First-principles data

| compound | space group | system | method | remark | result | experimental value |
|---|---|---|---|---|---|---|
| MnCoSb2As2 | Pm, no. 6 | - | DFT (r2SCAN) | - | mean density of states in a window of roughly ±0.2 eV centred on EF 0.355 states/eV per atom; spin polarisation of the electronic states near the Fermi level -37.65 %; max. atomic spin moment ms 2.893 μ_B | - |
| α′-CoFe | - | - | LAK | - | net magnetic moment μ 2.39 μ_B/atom | saturation moment per atom 2.4 μB (nearly complete atomic order) |
| LiHgB2C2 | P-3m1, no. 164 | external pressure of 8 GPa | r2SCAN+D3(BJ)-ATM | - | mean density of states in a window of roughly ±0.2 eV centred on EF 0.223 states/eV per atom | - |
| Li2CdGe | Fm-3m, no. 225 | - | DFT (LDA) | - | mean density of states in a window of roughly ±0.2 eV centred on EF 0.330 states/eV per atom | - |
| delafossite CuRhO2 | - | +1.6% [1-100] uniaxial strain | DFT-PBEsol | doubtful | me* 0.54 m₀ | - |
| wurtzite AlSb | P6_3mc, no. 186 | - | HSE06@PBE | - | theoretical electronic band gap 1.66 eV | AlSb (F-43m): band gap 1.58 eV (indirect) |
| ScTaO4 | Cmmm | -3.6% biaxial strain in the (001) plane | MACE-MPA-0 (machine-learned potential) | - | cell volume per atom 11.6 Å³/atom | - |
| Zr3Co3GeSi2 | P-6, no. 174 | - | DFT (LDA) | - | mean density of states in a window of roughly ±0.2 eV centred on EF 0.724 states/eV per atom | - |
| Cu2Ti3TeP6O24 | R3, no. 146 | (0001) plane strained biaxially by -1.5% | DFT (r2SCAN) | - | energy relative to the unstrained structure 2.861 meV per atom; average in-plane stress (tensile positive) -2.282 GPa | - |
| B2 CoAl | Pm-3m | - | DFT-PBEsol | - | mean density of states in a window of roughly ±0.2 eV centred on EF 0.408 states/eV per atom; avg. Fermi velocity vF 2.905 10⁵ m/s | - |
| Mg2PtPd | Fm-3m | -1% uniaxial strain along [111] | DFT (LDA) | - | mean density of states in a window of roughly ±0.2 eV centred on EF 0.355 states/eV per atom; avg. Fermi velocity vF 7.942 10⁵ m/s | - |
| CdCrO2 | P4/mmm, no. 123 | - | vdW-DF-C09 | not the ground state | mean density of states in a window of roughly ±0.2 eV centred on EF 0.573 states/eV per atom; avg. Fermi velocity vF 2.470 10⁵ m/s; spin polarisation of the electronic states near the Fermi level 78.43 %; max. atomic spin moment ms 2.964 μ_B | - |
| Al2PAs | Cm | +1% uniaxial strain along [100] | DFT-PBEsol | - | theoretical minimum direct band gap 1.563 eV | - |
| CrVO4-type FePO4 | - | ferromagnetic | DFT (LDA) | - | mean density of states in a window of roughly ±0.4 eV centred on EF 0.361 states/eV per atom; spin polarisation of the electronic states near the Fermi level -11.26 %; max. atomic spin moment ms 3.676 μ_B | FePO4 (Pnma): ordered moment 4.15 μB (for Fe, at 2 K, by neutron diffraction, on a powder) |
| W3MoO12 | P4, no. 75 | +2% [001] uniaxial strain, lateral dimensions fixed | DFT-PBEsol | - | mean nearest-neighbour distance 1.823 Å; d_min(O–first shell) 1.727 Å; longest O bond length in the first coordination shell 1.903 Å | - |
| In2GaAlN4 | P3m1 | at 9 GPa | GW (G₀W₀@PBE) | - | theoretical minimum direct band gap 1.388 eV | - |
| Fe2CoAl | P4/mmm, no. 123 | - | DFT-PBEsol | - | net magnetic moment μ 1.36 μ_B/atom | - |
| rock-salt TiN | - | (110) plane strained biaxially by +2% | DFT-PBEsol | without LO-TO splitting | top zone-centre optical mode 522 cm-1 | - |
| CdSeMoO6 | - | sheet | WC | - | ionization energy 8.28 eV | - |
| MnGe3Se3Te | P4/mmm | - | DFT-PBE | not the ground state; doubtful: it includes the strain energy of another functional's geometry | formation enthalpy -0.16 eV/atom | - |
| Mn3Fe4Co | C2/m, no. 12 | - | RPBE | doubtful | theoretical electronic band gap 0.00 eV | - |
| ErHfC4 | Pmmm, no. 47 | - | PET-OMat-S (machine-learned potential) | - | Voigt–Reuss–Hill shear modulus 73.67 GPa; polycrystalline Young's modulus (Hill) 192.6 GPa; Poisson's ratio (Voigt–Reuss–Hill average) 0.307; longitudinal wave velocity of the polycrystalline aggregate 5.003 km/s; speed of sound (shear waves, polycrystal) 2.641 km/s; elastic-constant Debye temperature TD 403.8 K | - |
| NbSi2C3 | P3m1 | - | rev-vdW-DF2 | doubtful: it includes the strain energy of another functional's geometry | formation enthalpy 0.01 eV/atom | - |
| PbCdSe2 | R-3m, no. 166 | - | DFT (r2SCAN) | - | frequency of the lowest Γ-point optical mode (negative values denote imaginary frequencies) 56.49 cm-1 | - |
| ZrNCl | - | 2D form, +1.2% in-plane biaxial strain | DFT (r2SCAN) | - | ionization energy 6.80 eV | - |
| Fe2Co3Pt3 | P4mm, no. 99 | - | DFT-PBE | - | mean density of states in a window of roughly ±0.2 eV centred on EF 0.774 states/eV per atom; spin polarisation of the electronic states near the Fermi level -44.75 %; max. atomic spin moment ms 2.932 μ_B | - |
| SnGe3Te4 | R3m, no. 160 | - | DFT (r2SCAN) | - | frequency of the lowest Γ-point optical mode (negative values denote imaginary frequencies) 45.41 cm-1 | - |
| ZrHfO4 | I-4m2, no. 119 | - | MACE-MPA-0 (machine-learned potential) | - | Voigt–Reuss–Hill shear modulus 37.96 GPa; polycrystalline Young's modulus (Hill) 105.5 GPa; C11 279.0 GPa; C12 104.0 GPa; C13 119.7 GPa; C33 203.7 GPa | - |
| L12 PtNi3 | Pm-3m | - | rSCAN | - | mean density of states in a window of roughly ±0.2 eV centred on EF 1.265 states/eV per atom; spin polarisation of the electronic states near the Fermi level -76.42 %; max. atomic spin moment ms 0.920 μ_B | - |
| InVCSn | P3m1, no. 156 | - | revTPSS | - | mean density of states in a window of roughly ±0.2 eV centred on EF 0.683 states/eV per atom; avg. Fermi velocity vF 2.980 10⁵ m/s; spin polarisation of the electronic states near the Fermi level 38.10 %; max. atomic spin moment ms 0.748 μ_B | - |
| Pt4Mn3Al | Im-3m | on the lattice of Ni4Mn3Al | DFT-PBEsol | - | theoretical electronic band gap 0.00 eV | - |
| CsCl-type PdIn | - | - | MACE-MPA-0 (machine-learned potential) | - | longitudinal wave velocity of the polycrystalline aggregate 3.636 km/s; speed of sound (shear waves, polycrystal) 1.517 km/s; elastic-constant Debye temperature TD 195.5 K | - |